Formula, Space group, System, Functional, Result, observed
tetragonal Ni₂Be₆Si, I4₁/amd, -, linear response in r2SCAN, EPC constant λ 0.14, -
ilmenite-type zinc metasilicate, R3̄, -, DFT-HSE06, average volume per atom 9 Å^3/atom, ZnSiO3 (C2/c): volume 11.05 Å³/atom (diffraction)
AlSb, P42/mnm, -, DFT-HSE06, theoretical Eg^dir 1.53 eV, "AlSb (F-43m): smallest direct gap 2.22 eV (single crystal, 300 K, p-type, electroreflectance)"
tetragonal YAuTe₂, P4̄2₁m, -, DFT-r2SCAN, magnetic moment per atom 0.0 μ_B/atom, -
tetragonal La₂Hf₂O₅S₂, I4/mmm, -, DFT-r2SCAN, magnetic moment per atom 0.0 μ_B/atom, -
rhombohedral K₃TaSeS₃, R3m, -, r2SCAN+rVV10, εs 8, -
NaAg3Zn2Si2Se8, P-4, -, DFT-r2SCAN, energy above the lowest-energy combination of other phases 15 meV atom⁻¹, -
tetragonal ZnSb₂, P4₁2₁2, "temperature: 600, bands: hse06, carriers: holes, doping: 19", "AMSET without the carriers' screening of phonons (r2SCAN's bands fitted to HSE06's, with spin-orbit coupling)", hole POP scattering rate at 600 K (undoped crystal) 12.9 per ps; AMSET-predicted Seebeck coefficient α at nh = 10¹⁹ cm⁻³ and T = 600 K 355 uV/K, -
orthorhombic NiMoO₄ (nickel molybdate), Cmcm, -, r2SCAN+U, highest Γ-point phonon frequency without LO–TO splitting 953 cm-1; fraction of the total IR intensity in the strongest line 35 %; integrated intensity of the strongest infrared band 1400 km/mol per formula unit; volume-normalized sum of all IR mode intensities 52.47 km/mol per Å³; position of the strongest IR band 737 cm-1, "NiMoO4 (C2/m): highest zone-centre phonon 961.7 cm⁻¹ (single crystal, 295 K, Raman spectroscopy)"
tetragonal NaPd₄Sn₄, I4/m, (001) surface, DFT-r2SCAN, electron work function 4.3 eV, -
orthorhombic CdTe₂, Pnnm, (110) surface, r2SCAN+rVV10, γ_surf 0.4 J m-2, -
orthorhombic CsGd₂AgS₄, Cmcm, -, r2SCAN+rVV10, K0 55 GPa, -
orthorhombic CoPt₃, Cmmm, -, DFT-r2SCAN, maximum on-site magnetic moment 2.27 μ_B; saturation magnetic polarisation Js 0.62 T; absolute spin polarisation at the Fermi level 1 %; ferromagnetic stabilization energy relative to the lowest competing magnetic order 26 meV per magnetic atom, "CoPt3 (Pm-3m): ordered moment 1.64 μB (for Co, polarized neutron diffraction), saturation magnetisation 0.377 T"
rhombohedral Pt₄ZnSi₃, R3, (101̄1) surface, DFT-PBEsol, γ_surf 0.8 J m-2, -
Heusler Co₂MnSi, Fm3̄m, (110) surface, DFT-r2SCAN, electron work function 4.7 eV, -
GeS, R-3m, -, r2SCAN+D4, K0 33 GPa, "GeS (alpha-SnS type, Pnma): bulk modulus 40.7 GPa"